Simulation summary

- RuIr8 [I4/mmm], +3% uniaxial strain along [100]: r2SCAN meta-GGA density of states within about 0.2 eV of the Fermi level 0.845 states/eV per atom, energy relative to the unstrained cell 21.74 meV/atom, uniaxial stress, positive in tension 15.55 GPa
- GaBNSb [P3m1], at 3 GPa: rev-vdW-DF2 calculated band gap 0.00 eV
- NaTi2Cl6 [P-31m]: r2SCAN meta-GGA largest spin moment on one atom 1.248 μB
- wurtzite InAs [P6_3mc], (10-10) in-plane biaxial strain of +0.8%: HSE06 hybrid DFT volume 28.7 Å³/atom [experiment: unstrained InAs (F-43m): volume 27.79 Å³/atom (diffraction)]
- C5H4O3 [P2_1/c]: rVV10 volume 9.6 Å³/atom [experiment: volume 10.32 Å³/atom (293 K, diffraction)]
- A15 SnNb3 [Pm-3n], (110) in-plane biaxial strain of -1%: optB86b-vdW (remark: doubtful: the cells may differ in a second way, such as a distortion that only some of them made, so their differences needn't come from the stated change) density of states within about 0.2 eV of the Fermi level 1.347 states/eV per atom
- Hg2Mg3SeTe4 [R3m], (0001) in-plane biaxial strain of +2%: DFT (PBEsol) electron effective mass 0.04 m_e
- Co6FeHf2 [C2/m], (010) in-plane biaxial strain of +3%: DFT (PBEsol) volume 12.7 Å³/atom
- AlCo3WMo2Ge2 [Pm]: optPBE-vdW density of states within about 0.2 eV of the Fermi level 1.035 states/eV per atom
- AgAu8 [I4/mmm], +0.5% [110] uniaxial strain: EAM (force field) energy relative to the unstrained cell 0.110 meV/atom, uniaxial stress, positive in tension 0.464 GPa
- C5H16N2O10P2 [P-1], at 0.5 GPa: rVV10 volume 8.5 Å³/atom [experiment: C5H16N2O10P2 (P-1) at ambient pressure: volume 8.76 Å³/atom (193 K, diffraction)]
- Fe3GeO4 [I-42m], under an applied pressure of 3 GPa: PBEsol+DMFT (remark: not the ground state) calculated band gap 1.63 eV
- Zn2HgBe2Se5 [R3m], +1.5% [11-20] uniaxial strain: HSE06 hybrid DFT calculated smallest direct gap 1.541 eV
- Lu2Pt3Pd3 [Pmmm]: r2SCAN meta-GGA density of states within about 0.2 eV of the Fermi level 0.698 states/eV per atom
- Mn2STe [I-42d]: r2SCAN+rVV10 (remark: not the ground state) magnetic moment 2.50 μB/atom
- YbB12 [Fm-3m]: r2SCAN meta-GGA lowest optical phonon at the zone centre (negative if imaginary) 51.42 cm⁻¹